{"compound": "orthorhombic NbW3Se8", "space_group": "Imm2", "system": "+2% biaxial strain in the (010) plane", "method": "DFT (LDA)", "remark": "doubtful", "density of states N(E) averaged over approximately EF ± 0.4 eV [states/eV per atom]": 0.257}
{"compound": "orthorhombic Ag2SiO3", "space_group": "Pmmn", "method": "DFT-PBEsol", "remark": "doubtful", "density of states N(E) averaged over approximately EF ± 0.4 eV [states/eV per atom]": 0.075}
{"compound": "trigonal Cu3Se2Te", "space_group": "P3m1", "system": "+3% biaxial strain in the (0001) plane", "method": "DFT-PBE", "density of states N(E) averaged over approximately EF ± 0.4 eV [states/eV per atom]": 0.375}
{"compound": "monoclinic In2B4N3P3", "space_group": "Cm", "system": "on the lattice of Ga2B4N3P3", "method": "PBE+D4", "density of states N(E) averaged over approximately EF ± 0.4 eV [states/eV per atom]": 0.121}
{"compound": "tetragonal La5Si3", "space_group": "I4/mcm", "method": "DFT-PBEsol", "density of states N(E) averaged over approximately EF ± 0.4 eV [states/eV per atom]": 0.951}
{"compound": "TaV3O8", "space_group": "Cmmm", "method": "DFT-PBEsol", "density of states N(E) averaged over approximately EF ± 0.4 eV [states/eV per atom]": 0.433, "spin polarization P close to the Fermi level [%]": 95.70, "largest atomic spin magnetic moment [μB]": 1.343}
{"compound": "monoclinic HfNbN2", "space_group": "C2/m", "system": "C2/m order", "method": "DFT-r2SCAN", "density of states N(E) averaged over approximately EF ± 0.4 eV [states/eV per atom]": 0.331, "energy difference ΔE with respect to the Cm ordered configuration [meV atom⁻¹]": -14.46}
{"compound": "hexagonal MnB2", "space_group": "P6/mmm", "method": "DFT-r2SCAN", "density of states N(E) averaged over approximately EF ± 0.4 eV [states/eV per atom]": 0.105, "largest atomic spin magnetic moment [μB]": 2.958, "experiment": "ordered moment = 2.6 μB (for Mn, by neutron diffraction)"}
{"compound": "orthorhombic NbSb2O6", "space_group": "Pbca", "method": "DFT (LDA)", "density of states N(E) averaged over approximately EF ± 0.4 eV [states/eV per atom]": 0.278}
{"compound": "La5Sn3", "space_group": "P63/mcm", "method": "PBE+D3(BJ)", "density of states N(E) averaged over approximately EF ± 0.4 eV [states/eV per atom]": 1.070}
{"compound": "monoclinic TiSn3Se8", "space_group": "C2/m", "system": "+2% biaxial strain in the (100) plane, other dimensions held", "method": "PBE+D3(BJ)", "density of states N(E) averaged over approximately EF ± 0.4 eV [states/eV per atom]": 0.290, "strain energy [meV atom⁻¹]": 7.337, "direction-averaged in-plane stress σip (positive for tension) [GPa]": 2.409}
{"compound": "hexagonal ordered Ta0.5Nb0.5N", "space_group": "P-6", "method": "revTPSS", "density of states N(E) averaged over approximately EF ± 0.4 eV [states/eV per atom]": 0.128}
{"compound": "monoclinic ordered Hf0.5Ti0.5N", "space_group": "C2/m", "system": "C2/m order", "method": "DFT-r2SCAN", "density of states N(E) averaged over approximately EF ± 0.4 eV [states/eV per atom]": 0.379}
{"compound": "trigonal ordered Li9Si1.5Ge2.5", "space_group": "P3m1", "method": "DFT-PBE", "density of states N(E) averaged over approximately EF ± 0.4 eV [states/eV per atom]": 0.203}
{"compound": "tetragonal Ba3SnNb2O9", "space_group": "P4/mmm", "method": "DFT-r2SCAN", "density of states N(E) averaged over approximately EF ± 0.4 eV [states/eV per atom]": 0.186}
{"compound": "hexagonal NbMo3S8", "space_group": "P-6m2", "system": "+1.5% uniaxial strain along [0001]", "method": "GFN1-xTB (tight binding)", "remark": "doubtful: it relaxed to a cell whose proportions differ from the given one's by over 8%", "density of states N(E) averaged over approximately EF ± 0.4 eV [states/eV per atom]": 0.227, "strain energy [meV atom⁻¹]": 0.986, "uniaxial stress (+ tensile, − compressive) [GPa]": 1.156}